First-principles data

PET-OMat-S (machine-learned potential) predicts that Zn substituting for Al (site 2 of 3) in InAl3P4 [Pm] (1 in 12) has a substitution energy of 1.0 eV. GGA-PBEsol predicts that the V_N^0 defect (site 3 of 3) in Ga5AlN5As [No. 143] (36-atom supercell, referenced to the pure elements) has a defect formation energy of 2.9 eV. r²SCAN predicts that the (010) surface of Pt2NiCuAl6 [Cm] (4.1 Å film) has a mean distance to the nearest neighbour of 2.469 Å, a distance between the film's outermost nuclei of 2.134 Å and a shortest distance between two atoms of 2.409 Å. GGA-PBEsol predicts that the Heusler NbNi2Ga (110) surface (6.3 Å thin film) has a surface energy of 2.1 J/m². GGA-PBEsol predicts that AuCu2Zn [F222] has a bulk modulus of 156 GPa. HSE gives the L10 PtHg (110) surface (8.4 Å thin film) a density of states within about 0.2 eV of the Fermi level of 0.233 states/eV per atom. HSEsol gives the Cd5S2Se3 (100) surface [No. 44] (8.5 Å thin film) a theoretical band gap of 2.3 eV. r²SCAN gives HgMg3Te4 [No. 25] a volume of 34 Å³ per atom. DD-r²SCANH gives the V_F^0 defect in GdSF [No. 129] (24 atoms per supercell) (remark: doubtful: the run may have ended in a false, metastable or unconverged electronic or spin state) a theoretical widest gap near the Fermi level of 1.509 eV, a theoretical gap between filled and empty levels of 0.000 eV and a net spin moment of the cell of 55.75 μB. Experimentally, undoped GdSF (P4/nmm) has a band gap of 2.53 eV (optical absorption edge). HSE predicts that a neutral Zn interstitial in ZnNi2Se4 [I41/amd] (28-atom cell) (remark: doubtful: a label or description may not fit the structure that was computed) has a density of states within about 0.4 eV of the Fermi level of 0.456 states/eV per atom. HISS gives Pb7S5SeTe [No. 8] a theoretical widest gap near the Fermi level of 0.983 eV and a theoretical gap between filled and empty levels of 0.983 eV. DFT-LDA gives the RbLi2BiCl6 (11-20) surface [No. 148] (13.1 Å thin film) (remark: doubtful: the cells may differ in a second way, such as a distortion that only some of them made, so their differences needn't come from the stated change) an ionization potential of 7.0 eV. HSE predicts that a neutral Ca-on-Te antisite in SrCaTe4 [P4/nbm] (24-atom cell) has a theoretical widest gap near the Fermi level of 0.987 eV and a theoretical gap between filled and empty levels of 0.987 eV. HISS gives the (010) surface of Y4ZnGa3 [Imm2] (10.7 Å film) (remark: doubtful: it includes the strain energy of another functional's geometry) a surface energy of 1.4 J/m². PBEsol+DMFT gives Co5Se8 [I-4m2] a largest lasting moment of a d shell in the paramagnet of 0.546 μB and a largest instantaneous moment of a d shell of 1.592 μB. rVV10 gives a (100) film of Pb2SnS3 (about 8 Å thick ({110} on the underlying cubic axes), with Zn for the outermost Pb) a mean distance to the nearest neighbour of 2.529 Å, a height between the outermost atoms of 7.518 Å and a distance from a replaced site to the nearest atom of the rest of the film of 2.355 Å. PBEsol+D3(BJ) gives BaSrCa4P4 [No. 12] a theoretical band gap of 1.5 eV. DFT-LDA predicts that a neutral Mg-on-Ru antisite in MgNbRuAl [F-43m] (32-atom cell, from the pure elements) (remark: doubtful: it includes the strain energy of another functional's geometry) has a defect formation energy of 4.1 eV. DFT-LDA predicts that the As_Ge defect (5-fold site) in URh2Ge2 [No. 67] (1/12 substitution) (remark: not the ground state) has a density of states within about 0.4 eV of the Fermi level of 1.748 states/eV per atom, a spin polarisation near the Fermi level of 60.89 %, a net spin moment of the cell of 9.662 μB and a largest spin moment on one atom of 1.658 μB. r²SCAN gives the Nb_Ge defect in Cu2ZnGeTe4 [No. 82] (1/4 substitution) a lattice constant a of 6.031 Å, a lattice constant c of 12.05 Å, a mean distance from the doped site to its 4 nearest neighbours of 2.688 Å and a change in volume per atom of 0.736 %. r²SCAN predicts that RbLi2AcBi2 [No. 12] has a bulk modulus of 23 GPa. PET-OMAD-S (machine-learned potential) gives TiTa2NbC4 [No. 99] a volume of 11 Å³ per atom. r²SCAN predicts that Sn substituting for Sb (site 4 of 4) in In5GaAs2Sb4 [Pm] (1 in 8) has a lattice constant a of 7.094 Å, a lattice constant b of 4.083 Å, a lattice constant c of 10.68 Å, a mean distance from the doped site to its 6 nearest neighbours of 3.082 Å and a change in volume per atom of 0.206 %. HSEsol gives L12 TaRh3 [No. 221] a density of states within about 0.4 eV of the Fermi level of 0.353 states/eV per atom.